Calculated properties

Q: What does r2SCAN give for chromium antimony trisulfide (space group Pnma)?
A: The highest hole effective mass in any crystal direction is 1.52 m₀, the VB1–VB2 splitting at the VBM is 0.11 eV, the minimum energy separation to the next conduction band for states near the CBM is 0.00 eV, the minimum VB1–VB2 splitting over states near the VBM is 0.07 eV, the magnitude of the exchange splitting of the conduction band edge is 0.11 eV and the abs(Ev↑ − Ev↓) is 0.41 eV.

Task: estimate the r2SCAN result for Yb2P (space group R-3m) (remark: the magnetic order is undecided).
Answer: magnetization M 0.33 Bohr magnetons per atom

Experiment gives SrZn2N2 (P-3m1) a band gap of 1.6 eV (powder).
Q: What does HSE06 give for SrZn2N2 (space group P-3m1)?
A: The computed smallest direct gap is 1.72 eV and the computed SOC-corrected band gap is 1.71 eV.

Task: estimate the r2SCAN+rVV10 result for NaLuOsH6 (space group F-43m).
Answer: crystal density 8.01 g/cm³, energy relative to the most stable decomposition products -97 meV/atom and cohesive energy of the solid 3.72 eV atom⁻¹